When Cu2TiS3 (Cc) (on the lattice of Cu2SnS3) is calculated with HSE, the calculated energy band gap is 1.40 eV. When LiZn2SbSe4 (I-42m) is calculated with GGA-PBEsol, the electron effective mass m* is 0.74 m_e. We ran Stillinger-Weber (force field) on orthorhombic Zn2Cd2SSeTe2 (Amm2) (ε_biax = -0.8% in the (001) plane) and found that its atomic volume is 27.0 Å³/atom. When PtCo3B2 (Fmm2) is calculated with GGA-PBEsol, the enthalpy of formation is -0.19 eV/atom. When Cs2SnF6 (Fm-3m) is calculated with LDA, the second-order elastic constant C44 is 9.20 GPa, the Poisson's ratio (Hill) is 0.368, the longitudinal wave speed c_L in a polycrystal is 2.875 km/s, the shear sound speed (polycrystalline) is 1.313 km/s and the Debye temperature (elastic) is 169.3 K. We ran GGA-PBEsol on orthorhombic Cu2CdSiSe2Te2 (Fmm2) and found that its calculated lowest direct band-gap energy E_dir is 0.172 eV. When bcc silver (uniaxially strained by +2.4% along [001]) is calculated with r²SCAN, the ρ is 10.32 g/cm³, the average distance from each atom to its closest neighbor is 2.826 Å, the minimum first-shell distance around Ag is 2.826 Å, the longest center-to-vertex distance in the Ag coordination polyhedron is 2.826 Å and the mean strain normal to the load axis is -1.417 %. Experimentally, unstrained Ag (phase not stated) has a density of 10.5 g/cm³ (293 K, cubic). When rhombohedral Y4CuAg2In (R-3m) is calculated with PET-MAD-S 1.6 (machine-learned potential), the bulk modulus is 63 GPa. We ran HSE06+D3(BJ) on triclinic C18H12CuS12 (P-1) (ε_biax = +1.5% in the (010) plane) and found that its atomic volume is 12.5 Å³/atom. Experiment gives unstrained C18H12CuS12 (P-1) a volume of 12.90 Å³/atom (293 K, diffraction). We ran BEEF-vdW on orthorhombic MgSc3Se (Cmmm) and found that its enthalpy of formation is -0.41 eV/atom. We ran WC on hexagonal vanadium carbide (VC) (P63/mmc) (starting from the wurtzite structure) (remark: doubtful: it includes the strain energy of another functional's geometry) and found that its enthalpy of formation is -0.35 eV/atom. Experimentally, VC (NaCl type, Fm-3m) has a formation enthalpy of -102 kJ/mol (298 K). When trigonal Nb2Co (P-3m1) (with the lattice vectors of Nb2Ru) is calculated with rSCAN, the calculated energy band gap is 0.00 eV.